With r2SCAN shifted to the HSE06 gap, we obtain for Li₂PbMgCl₆ [#146] an onset of direct absorption at 1 per μm of 5.20 eV, a calculated onset above band gap of 0.03 eV, an onset of direct absorption at 10 per μm of 5.45 eV, a direct absorption at 589 nm of 0.00 per μm and an efficiency of an ideal solar cell 0.5 μm thick by direct absorption of 0.0 %.

Calculations on MgInMoF₆ [#163] with r2SCAN+U yield a field gradient Vzz (Mg) of 0.53 ×10²¹ V/m², a field gradient's asymmetry (Mg) of 0.00, a quadrupole coupling size (Mg) of 2.56 MHz, a highest NQR line (Mg) of 0.767 MHz, a field gradient Vzz (In) of -2.66 ×10²¹ V/m² and a field gradient's asymmetry (In) of 0.00.

Calculations on CsPuBr₆ [#166] with r2SCAN+U yield a mean Bader charge (Cs) of 0.88 e, a mean Bader charge (Pu) of 2.06 e and a mean Bader charge (Br) of -0.49 e.

Calculations on ordered Zr₀.₅Ti₀.₅Ni [#38] with DFT (r2SCAN) yield a mean interband ε2 from 800 to 2500 nm of 46.

Calculations on Na₂Co(SeO₄)₂ [#2] with r2SCAN+U shifted to the HSE06 gap yield an onset of direct absorption at 1 per μm of 5.53 eV, a calculated onset above band gap of 1.05 eV, an onset of direct absorption at 10 per μm of 5.69 eV, a direct absorption at 589 nm of 0.00 per μm and an efficiency of an ideal solar cell 0.5 μm thick by direct absorption of 0.0 %.

Calculations on tantalum phosphide [#109] with DFT (r2SCAN) yield a shear modulus of 128 GPa, a Young's modulus of 320 GPa, a Poisson ratio of 0.25, a density of 11.2 g/cm³, a hydrostatic bulk modulus of 213 GPa and a universal anisotropy index of 0.34. Experimentally, it has a density of 10.9 g/cm³ (NbAs type) and a bulk modulus of 225 GPa (synchrotron XRD in a diamond anvil cell).

Calculations on LiSrAs [Pnma] with r2SCAN shifted to the HSE06 gap yield a refractive index at long wavelengths of 2.75, an electronic permittivity of 7.56, a refractive index at 589 nm of 3.23, a birefringence at long wavelengths of 0.048, a birefringence at 589 nm of 0.155 and an onset of direct absorption at 1 per μm of 2.19 eV.

With DFT (r2SCAN), we obtain for Mg₄Cu [#87] an elastic constant (C16) of 15.6 GPa.

Calculations on Pd₈InGe₂ [#71] with DFT (r2SCAN) yield an absorption of a small sphere in water (400 to 700 nm) of 19 μm²/μm³ and an absorption of a small sphere in water (700 to 1350 nm) of 4.4 μm²/μm³.

With DFT (r2SCAN), we obtain for LaHS [#194] a mean Bader basin volume (La) of 19.9 Å³, a mean Bader basin volume (H) of 8.1 Å³ and a mean Bader basin volume (S) of 26.5 Å³.

Calculations on CuCo₄AlSe₈ [#216] with hybrid DFT (HSE06) yield a calculated least direct gap of 1.86 eV, a calculated band gap with spin-orbit coupling of 0.96 eV and a calculated least direct gap with spin-orbit coupling of 1.75 eV.

With r2SCAN+rVV10, we obtain for vanadium pentachloride [#2] an elastic constant (C24) of -2.8 GPa, an elastic constant (C25) of -0.5 GPa, an elastic constant (C26) of -1.0 GPa, an elastic constant (C34) of 2.9 GPa, an elastic constant (C35) of -0.2 GPa and an elastic constant (C36) of 0.1 GPa.

Calculations on NdSmO2Se [P3m1] with DFT (r2SCAN) yield an electron mass (in the ab plane) of 0.57 m_e and an electron mass (along c) of 0.81 m_e.

With DFT (r2SCAN), we obtain for La3Cu2Ag4 [C2/m] a reflectance (450 nm) of 45 %, a reflectance (550 nm) of 56 %, a reflectance (633 nm) of 70 % and a reflectance (650 nm) of 73 %.

Calculations on ThCr2Si2-type BaRu₂As₂ [#139] with DFT (r2SCAN) yield a unscreened plasma energy of free electrons of 2.98 eV, a least unscreened plasma energy over polarisations of 2.31 eV, a lowest plasmon of 12.70 eV, a sunlight absorbed by an opaque piece of 54 %, a daylight through a 10 nm film of 33 % and a width of hyperbolic range of 0.00 eV.

Calculations on Y₈Mg [#69] with DFT (r2SCAN) yield a site moments (Mg) of 0.05 μB.